Y$_3$PBi$_2$ in P$\bar{3}$m1, no. 164 / r2SCAN / lattice constant a: 4.282 Å / lattice constant c: 10.72 Å / density: 6.984 g/cm³ / mean distance to the nearest neighbour: 3.012 Å
NaBaZnBi in F$\bar{4}$3m, no. 216 / PBEsol / shear modulus (Hill average): 11.86 GPa / Young's modulus (Hill average): 30.92 GPa / elastic constant C11: 42.54 GPa / elastic constant C12: 18.07 GPa / elastic constant C44: 11.62 GPa
Ca2Sc2O5 in C2/m / PBEsol (remark: doubtful) / hole mass (harmonic mean over directions): 1.398 m_e
Y$_3$Pd$_2$In$_3$ in P$\bar{6}$2m, no. 189, ε$_{biax}$ = -2.4% in the (0001) plane / HSE06 (remark: doubtful) / density of states within about 0.2 eV of the Fermi level: 0.494 states/eV per atom / energy relative to the unstrained cell: 11.45 meV/atom
SrFeCr$_2$O$_8$ in P$\bar{3}$m1, no. 164, uniaxial strain ∥ [11$\bar{2}$0]: -1% / PBEsol+DMFT / largest lasting moment of a d shell in the paramagnet: 4.571 μB / largest instantaneous moment of a d shell: 4.621 μB
MgCd$_3$Zn$_2$S$_6$ in P3m1, no. 156 / PET-OMAD-S+D3(BJ) (machine-learned potential) / elastic constant C44: 15.55 GPa / Poisson's ratio (Hill average): 0.374 / longitudinal speed of sound in a polycrystal: 4.618 km/s / transverse speed of sound in a polycrystal: 2.074 km/s / elastic Debye temperature: 249.2 K
Ba4Pt in Pm-3m / r2SCAN / density of states within about 0.2 eV of the Fermi level: 0.749 states/eV per atom / shear modulus (Hill average): 10.13 GPa / Young's modulus (Hill average): 25.50 GPa / elastic constant C11: 32.21 GPa / elastic constant C12: 10.31 GPa / elastic constant C44: 9.62 GPa
BeZn2Se2Te in P3m1, +2.25% biaxial strain in the (10-10) plane, other dimensions held / r2SCAN / mean electron effective mass: 0.15 m_e
Mo$_4$AgGeC$_2$ in P$\bar{6}$m2, no. 187 / r²SCAN+SOC / calculated band gap: 0.00 eV
Li2BaSiSTeSe2 in Cm / MS2 / calculated band gap: 2.09 eV
C$_2$H$_5$NO$_2$ in P2$_1$, no. 4, under 4 GPa pressure / PET-MAD-S 1.6+D3(BJ) (machine-learned potential) / volume: 6.6 Å³/atom; vs experiment: C2H5NO2 (P21) at ambient pressure: volume = 7.74 Å³/atom (100 K, diffraction)
RuNiCoGa in F$\bar{4}$3m, no. 216 / r2SCAN / density of states within about 0.2 eV of the Fermi level: 0.646 states/eV per atom / mean Fermi velocity: 2.799 10⁵ m/s / spin polarisation near the Fermi level: -49.55 % / largest spin moment on one atom: 1.639 μB
Ag$_3$NO$_4$ in P$\bar{4}$3m, no. 215 / optPBE-vdW / lowest optical phonon at the zone centre (negative if imaginary): -28.84 cm⁻¹
CaInSn in P6$_3$/mmc, no. 194 / HISS / volume: 26.8 Å³/atom
GdHgGa in P6$_3$/mmc, no. 194, uniaxial strain ∥ [1$\bar{1}$00]: +2% / PBEsol / mean transverse strain: -0.617 %
Ta6Al7 in R-3m, -1% uniaxial strain along [11-20] / r2SCAN / density of states within about 0.4 eV of the Fermi level: 0.563 states/eV per atom / energy relative to the unstrained cell: 1.407 meV/atom / uniaxial stress, positive in tension: -2.818 GPa